SnCrSrBaO₆ (#216), +3% biaxial (001) strain at constant perpendicular cell length / DFT-r2SCAN / magnetic moment per atom 0.20 μ_B/atom
IrU (#14) / DFT-PBEsol / magnetic moment per atom 0.62 μ_B/atom [experiment: saturation moment per atom = 0.25 μB (2 K, magnetisation along the easy axis)]
Ir₄CoY (#65), P = 2.5 GPa / DFT-r2SCAN / maximum distance from Co to its first-shell neighbors 2.544 Å / volumetric change -1.041 %
In₂Ta₃Zr₃ (#107) / MACE-MPA-0 (machine-learned potential) (remark: without LO-TO splitting) / top zone-centre optical mode 158 1/cm
Mo₂TaTiO₆ (#146) / DFT-PBEsol / N(E) within ~0.2 eV of EF 0.697 states/eV per atom
Ni2SiGe (Fm-3m) / rev-vdW-DF2 / N(E) within ~0.2 eV of EF 0.448 states/eV per atom / mean Fermi velocity ⟨vF⟩ 6.164 10⁵ m/s
Al₃CuNi₄ (#47) / DFT-r2SCAN / N(E) within ~0.2 eV of EF 0.570 states/eV per atom
BeZnHgSe3 (Cm) / DFT-HSE06 / calculated bandgap 1.81 eV
HfGeO4 (I41/a) / SevenNet-l3i5 (machine-learned potential) / E_f -2.60 eV atom⁻¹
wurtzite SiGe (P63mc) / DFT-r2SCAN / a-axis lattice constant 3.903 Å / unit cell dimension c 6.452 Å / crystal density 3.929 g/cm³ / mean NN distance 2.396 Å
ZnIn3AsSe4 (P1), P1 order with 39% unlike pairs / PBEsol+D3 (remark: doubtful: it includes the strain energy of another functional's geometry) / energy difference ΔE with respect to the P1 arrangement having 50% dissimilar-atom pairs 11.97 meV/atom
SnGe₅S₃Te₃ (#8) / DFT-r2SCAN / calculated lowest direct bandgap 0.363 eV
InGeBi (#8) / PET-OMAD-S (machine-learned potential) / E_f 0.12 eV atom⁻¹
PtN₂ (#205) / r²SCAN+rVV10 / calculated bandgap 1.64 eV
AgLuTeSe (#10) / DFT (LDA) / calculated lowest direct bandgap 0.661 eV
CuLiSr₂P₂ (#25) / PET-MAD-S 1.6 (machine-learned potential) / cell volume per atom 21.6 Å³/atom
PdPtCoSi₃ (#99) / DFT-PBEsol / E_f -0.35 eV atom⁻¹
SnVHfS₆ (#156), ferromagnetically ordered / rev-vdW-DF2 / a-axis lattice constant 3.540 Å / unit cell dimension c 17.23 Å / crystal density 4.801 g/cm³ / mean NN distance 2.503 Å
MgTiO3 (I4/m) / TPSS (remark: doubtful: it includes the strain energy of another functional's geometry) / E_f -2.85 eV atom⁻¹ [experiment: MgTiO3 (R-3): formation enthalpy = -1576.2 kJ/mol]
TiCu₂S₂Te (#44) / WC / cell volume per atom 20.7 Å³/atom
MoWP₂As₂ (#8) / PET-OMat-S (machine-learned potential) / lowest optical-branch frequency at the BZ center (negative for an imaginary mode) 137.3 1/cm
MoW₂S₂Se₂Te₂ (#156), under biaxial strain of +1.5% in the (0001) plane / SevenNet-0+D3(BJ) (machine-learned potential) / strain energy 6.253 meV/atom / average in-plane normal stress (+ tensile, − compressive) 3.130 GPa
Y₂C₃N₆ (#12), under biaxial strain of -1.2% in the (001) plane / DFT-PBEsol / cell volume per atom 12.2 Å³/atom
C₈H₈N₄O₂ (#14) / r²SCAN+D3(BJ)-ATM / cell volume per atom 8.8 Å³/atom [experiment: volume = 8.95 Å³/atom (100 K, diffraction)]